First-principles data

Within DFT (PBE), Sr2H3NO6 (P-62m) is found to have a maximum phonon frequency at Γ (simulation cell) of 3714 1/cm. Within DFT (PBE), a neutral Cl vacancy (site 1 of 2) in Rb2CaSnCl6 (R3) (30-atom cell) is found to have a maximum change in position of a host atom of 0.857 Å. Within DFT (PBE), the (11-20) face of zinc silicon nitride (P3m1) (4.6 Å film) is found to have a theoretical bandgap energy of 1.12 eV. Substitutional O on the N site (next to 6 W) in Ta2W2CN3 (P3m1) (1 in 12) was studied in DFT (PBEsol), where its lattice constant a equals 2.906 Å, its c-axis lattice parameter equals 11.49 Å, its mean distance between the dopant and its 6 nearest neighbours equals 2.250 Å and its change in average atomic volume equals 0.669 %. Within rev-vdW-DF2, substitutional Bi on the Se site (next to 3 W) in TaWS3Se (P3m1) (1 in 6) is found to have an energy of substitution of 2.29 eV. Within HSEsol, 2H-silver aluminum oxide is found to have a theoretical widest gap in the density of states around E_F of 2.936 eV and a theoretical energy gap between occupied and unoccupied states of 2.936 eV. In experiments on AgAlO2 (Pna21), the band gap is 2.95 eV (powder). Within DFT-LDA, the (001) surface of alpha-cristobalite SiO2 (P41212) (10.7 Å film) is found to have a theoretical bandgap energy of 3.58 eV. As measured, bulk SiO2 (quartz, P3121) has a band gap of 9.3 eV (single crystal, 298 K, indirect). A (110) film of Na2Te (about 8 Å thick, with Ag for the outermost Na) was studied in HSE06@PBE, where its theoretical direct band gap equals 1.050 eV. Within DFT (r2SCAN), substitutional S on the P site in tungsten phosphide (P-6m2) (1 in 18) (remark: doubtful: it includes the strain energy of another functional's geometry) is found to have an energy of substitution of 0.89 eV. Within DFT (PBEsol), the (10-10) surface of delta′-NbN (P63/mmc) (7.7 Å film) is found to have a workfunction of 3.66 eV. Experiment gives NbN (phase not stated) a work function of 3.92 eV. Within PET-MAD-S 1.6 (machine-learned potential), a neutral Cd vacancy in CdZn2S2Se (I-4m2) (30-atom cell, from the pure elements) is found to have a ΔE_f of 3.93 eV. Neutral N at an interstitial site in AuSn4 (C2/c) (30-atom cell, from the pure elements) was studied in r2SCAN+SOC (remark: doubtful: it includes the strain energy of another functional's geometry), where its ΔE_f equals 1.09 eV. The (010) face of orthorhombic barium chloride (Pnma) (7.0 Å film) was studied in PBEsol+D3 (remark: doubtful: it includes the strain energy of another functional's geometry), where its surface energy σ equals 0.48 J m⁻². The (100) face of PtAuSn8 (C222) (12.9 Å film) was studied in optB86b-vdW (remark: doubtful: it includes the strain energy of another functional's geometry), where its surface energy σ equals 0.80 J m⁻². Within DFT (PBE), a neutral H interstitial in AuCu (P-6m2) (36-atom cell) is found to have a maximum change in position of a host atom of 0.132 Å. Within LAK, a neutral Al vacancy (site 1 of 2) in ordered In0.5Ga0.5AlO3 (R3) (40-atom cell) is found to have a net μ_spin per cell of 3 Bohr magnetons and a maximum spin magnetic moment on a single atom of 0.427 Bohr magnetons. Within revPBE, a sheet of InSb3Se2STe3 (remark: doubtful) is found to have a valence band maximum below the vacuum level of 5.25 eV. InGaPAs (P3m1) was studied in DFT (PBEsol), where its lattice constant a equals 4.056 Å, its c-axis lattice parameter equals 6.743 Å, its crystal density equals 5.020 g/cm3, its avg. NN distance r_NN equals 2.472 Å and its smallest interatomic separation equals 2.445 Å. Within HSE06@PBE, lead metaantimonate (P-31m) is found to have a theoretical bandgap energy of 3.11 eV. Measurements on PbSb2O6 (P-31m) find an optical gap of 3.54 eV (taking the edge as indirect, at an unstated temperature, by diffuse reflectance, on a powder). HfTi3NbN5 (Imm2) was studied in DFT (r2SCAN), where its heat of formation equals -1.81 eV per atom. Within DFT (PBE), the (001) surface of tetragonal WSi2 (I4/mmm) (15.7 Å film) is found to have a surface energy σ of 2.49 J m⁻². Within r2SCAN+D3(BJ), a sheet of ordered MoS1.5Se0.5 (C2/m) (1 layer) (remark: doubtful) is found to have a valence band maximum below the vacuum level of 5.76 eV. WTiSiGe (Pmm2) was studied in DFT (r2SCAN), where its lattice constant a equals 3.094 Å, its lattice parameter b equals 8.073 Å and its c-axis lattice parameter equals 4.837 Å. Within r2SCAN+rVV10, ordered NiGe0.5Si0.5 (Pmc21) is found to have a Fermi-level density of states of 0.277 states/eV per atom. Substitutional Pd on the Au site in SrAuSi3 (I4mm) (under +0.75% of biaxial strain in the (001) plane (on the ordered crystal's own axes), 1 in 9) was studied in WC, where its D(E) averaged from about 0.4 eV below to about 0.4 eV above E_F equals 0.271 states/eV per atom. Within WC, the (001) face of titanium mononitride (12.6 Å film) (remark: doubtful: it includes the strain energy of another functional's geometry) is found to have a surface energy σ of 1.45 J m⁻². The (100) face of GaB2N3 (Imm2) (5.4 Å film) was studied in DFT (r2SCAN), where its theoretical bandgap energy equals 2.74 eV. In2Ga2Al2Sb5As (Pm) was studied in PET-OMat-S+D3(BJ) (machine-learned potential), where its incompressibility equals 49 GPa. ZrTa2C3 (P-3m1) was studied in vdW-DF-cx, where its D(E) averaged from about 0.2 eV below to about 0.2 eV above E_F equals 0.288 states/eV per atom. Within DFT (PBE), Al2GaNb3N8 (Pm) is found to have an excess enthalpy over a mechanical mixture of Pm Ga3Nb3N8 and Pm Al3Nb3N8 of -1.219 meV atom⁻¹. Within DFT (PBE), the (11-20) face of TaCu (R-3m) (8.4 Å film) is found to have an avg. NN distance r_NN of 2.628 Å, a z_max − z_min of the slab's atomic positions of 6.751 Å and a smallest interatomic separation of 2.605 Å. Within HSE06@PBE, the (010) face of ordered Hf0.5Zr0.5O2 (P21/m) (5.4 Å film) is found to have an electron affinity (EA) of 1.97 eV.